Computed values

When cubic intermetallic Mg16HoCo12 in I-43m, no. 217 is calculated with DFT (PBE), the volume is 16.1 Å³/atom.
We ran DFT (PBEsol) on MgSiPAs in R3m (+1.5% biaxial strain in the (0001) plane) and found that its density of states within about 0.2 eV of the Fermi level is 0.362 states/eV per atom, its mean Fermi velocity is 3.194 10⁵ m/s, its energy relative to the unstrained cell is 2.875 meV/atom and its mean in-plane stress, positive in tension is 1.351 GPa.
We ran PET-MAD-S 1.6 (machine-learned potential) on Ag$_3$In$_3$SnSb in Pm, #6 and found that its formation energy is 0.04 eV/atom.
We ran PET-OMAD-S+D3(BJ) (machine-learned potential) on ordered In$_{0.25}$Ga$_{0.5}$Al$_{0.25}$As in P$\bar{4}$m2, #115 (under uniaxial strain of -3.6% in the [100] direction) and found that its lowest optical phonon at the zone centre (negative if imaginary) is 45.51 cm⁻¹.
When In$_3$ScAl$_2$N$_6$ in P31m, #157 is calculated with PET-OMat-S (machine-learned potential), the formation energy is -0.68 eV/atom.
We ran DFT (PBEsol) on TaSi$_2$ in Cmcm, #63 and found that its volume is 14.8 Å³/atom. Measurements on TaSi2 (P6422) find a volume of 14.47 Å³/atom (diffraction).
We ran DFT-LDA on CsCl-type ZnAu and found that its volume is 14.9 Å³/atom. When ZnAu (Pm-3m) is measured, the volume is 15.58 Å³/atom (diffraction).
When InGaAlN3 in Cm (+3% biaxial strain in the (001) plane) is calculated with DFT (PBEsol), the longest distance from N to its first shell of neighbours is 2.179 Å and the strain normal to the (001) plane is -2.597 %.